Calculated properties

Q: What does LDA (VWN) give for I1 O1 Sc1 [Pmmn, no. 59]?
A: The electron effective mass is 1.35 mₑ.

Task: estimate the r2SCAN+rVV10 result for alpha-GeSe ((001)-plane biaxial strain: +3%).
Answer: a-axis length 11.34 Å, b-axis length 3.920 Å, length of lattice vector c 4.370 Å, crystal density 5.185 g/cm3, mean distance to the closest neighbouring atom 2.549 Å and minimum first-shell distance around Se 2.549 Å
In experiments on GeSe (orthorhombic black-phosphorus-like, Pnma), a = 10.82, c = 4.403 Å (Pnma setting, X-ray diffraction, on the paper's own axes). In experiments on unstrained GeSe (orthorhombic, Pnma), the density is 5.6 g/cm³ (298 K).

Q: What does r²SCAN give for B2 ScRu?
A: The C44 is 45.02 GPa, the ν_VRH is 0.334, the longitudinal acoustic velocity (polycrystalline average) is 5.540 km/s, the isotropic aggregate VS is 2.764 km/s and the Debye temperature ΘD from the average sound velocity is 363.6 K.

Task: estimate the rSCAN result for Hf2 Mo1 Pt1 [P4/mmm, no. 123].
Answer: average DOS within approximately ±0.2 eV of the Fermi level 0.663 states/eV per atom and avg. Fermi velocity vF 4.263 10⁵ m/s

Q: What does GGA-PBEsol give for Cs1 Cu1 F3 [P4/mbm, no. 127] (remark: doubtful)?
A: The cell volume per atom is 16.3 Å³/atom.

Q: What does PET-MAD-S 1.6 (machine-learned potential) give for Sc9In3N2 [P-3m1]?
A: The lowest optical phonon frequency at Γ (imaginary shown as negative) is 101.3 cm^-1.

Task: estimate the BLYP result for B2 HfRu [Pm-3m, no. 221] (uniaxial strain ε = +3% along [111]).
Answer: cell volume per atom 17.9 Å³/atom
In the lab, unstrained HfRu (Pm-3m) shows a volume of 16.90 Å³/atom (diffraction).

Task: estimate the optB88-vdW result for SrCu2S2 [I4/mmm].
Answer: C13 49.08 GPa, C33 131.8 GPa, C44 18.86 GPa, ν_VRH 0.327, longitudinal acoustic velocity (polycrystalline average) 4.714 km/s and isotropic aggregate VS 2.389 km/s

Task: estimate the HSE06+D3(BJ) result for C9H6FeO8 [P-1, no. 2] (at a pressure of 1 GPa).
Answer: calculated min. direct gap 3.688 eV

Task: estimate the TPSS result for Ga2 Hf6 Ru1 [P-62m, no. 189] (at a pressure of 8 GPa).
Answer: average DOS within approximately ±0.2 eV of the Fermi level 0.919 states/eV per atom

Task: estimate the GGA-PBEsol result for orthorhombic CsPbBr3 (uniaxial strain ε = -1.6% along [010]).
Answer: cell volume per atom 36.6 Å³/atom
In experiments on unstrained CsPbBr3 (Pnma), the volume is 39.83 Å³/atom (diffraction).

Task: estimate the r2SCAN-L result for Ga3 Ge2 O14 Sr3 Ta1 [P321, no. 150].
Answer: electron effective mass 0.45 mₑ